DFT results

With GGA-PBE, we obtain for Cl6CuFeK2 (P4/mmm, no. 123) (remark: doubtful) a highest spin moment of any atom of 3.665 Bohr magnetons.
With BLYP, we obtain for Rb2NaFeF6 (Fm-3m) a highest spin moment of any atom of 4.125 Bohr magnetons.
With GGA-PBE, we obtain for ClNdO (Cmme, no. 67) (+2% [100] uniaxial strain, lateral dimensions fixed) a highest spin moment of any atom of 2.828 Bohr magnetons, an elastic strain energy of 2.935 meV/atom and an applied uniaxial stress (σ > 0 for tension) of 2.805 GPa.
In the lab, unstrained Co3O4 (normal spinel, Fd-3m) shows an ordered moment of 3.02 μB (for Co). With GGA-PBE, we obtain for spinel Co3O4 (applied [001]–[110] shear of +3.6%) a highest spin moment of any atom of 2.165 Bohr magnetons, an elastic strain energy of 3.461 meV/atom and a shearing stress of 3.234 GPa.
Calculations on CoO3Sb (R3, no. 146) with GGA-PBE yield a highest spin moment of any atom of 2.314 Bohr magnetons.
With HSE, we obtain for stannite-type Cu2FeSe4Sn a highest spin moment of any atom of 3.504 Bohr magnetons.
Calculations on FeNaO6Sn2 (C2/c, no. 15) (collinear AFM, moments changing sign from one (001) plane to the next) with GGA-PBE yield a highest spin moment of any atom of 4.114 Bohr magnetons.
Calculations on MnSe (P63/mmc, no. 194) (ε_biax = +1.5% in the (10-10) plane) with HSE yield a highest spin moment of any atom of 4.369 Bohr magnetons.
Calculations on Bi4Cr3O12Sr (Im-3, no. 204) with PBE+U yield a highest spin moment of any atom of 3.610 Bohr magnetons.
With PBE+U, we obtain for Rb2Co2Nb4O13 (C2/m) a highest spin moment of any atom of 2.730 Bohr magnetons.
With HSEsol, we obtain for a freestanding sheet of Se2Te2VZr (remark: doubtful) a highest spin moment of any atom of 1.738 Bohr magnetons.
Calculations on rhombohedral FGdO with GGA-PBE yield a highest spin moment of any atom of 6.902 Bohr magnetons.
With PBE+U, we obtain for Ag2BaO7V2 (I4/mmm, no. 139) a highest spin moment of any atom of 0.000 Bohr magnetons.
With GGA-PBE, we obtain for BPt3Si3V (P63/m, no. 176) a highest spin moment of any atom of 1.300 Bohr magnetons.
With PBE+U, we obtain for As2CrMn2O9 (Iba2, no. 45) a highest spin moment of any atom of 4.610 Bohr magnetons.
With PBE+U, we obtain for MgAg2NiF7 (Imma) a highest spin moment of any atom of 1.840 Bohr magnetons.
Calculations on Y2Mn2O7 (Fd-3m) (+1.5% biaxial strain in the (001) plane) with SCAN yield a highest spin moment of any atom of 2.805 Bohr magnetons.
Calculations on MnS5Zn4 (P3m1, no. 156) (ordering with P3m1 symmetry, 10% of pairs unlike) with PBE+U yield a highest spin moment of any atom of 4.563 Bohr magnetons.
Measurements on Cr2Se3 (R-3) find an ordered moment of 2.6 μB (for Cr, 6.5 K, quoted from the magnetic structure study of Adachi et al.). Calculations on rhombohedral Cr2Se3 with r²SCAN yield a highest spin moment of any atom of 3.237 Bohr magnetons.
With PBE+U, we obtain for Ag2FeNaO3 (P42/mnm, no. 136) a highest spin moment of any atom of 3.080 Bohr magnetons.
With GGA-PBEsol, we obtain for Mn2SeTe (R-3m, no. 166) a highest spin moment of any atom of 3.993 Bohr magnetons.
Calculations on CaH6LiTi (F-43m, no. 216) (using the LiSrTiH6 cell parameters) with DFT-LDA yield a highest spin moment of any atom of 0.693 Bohr magnetons.
Experiment gives unstrained Mn5O8 (C2/m) an ordered moment of 2.4 μB (for Mn, 9 K, neutron powder diffraction). With GGA-PBEsol, we obtain for Mn5O8 (C2/m) (-3.6% uniaxial strain along [010]) a highest spin moment of any atom of 3.889 Bohr magnetons.
With GGA-PBEsol, we obtain for Cs4S5V2 (Cm, no. 8) a highest spin moment of any atom of 1.421 Bohr magnetons.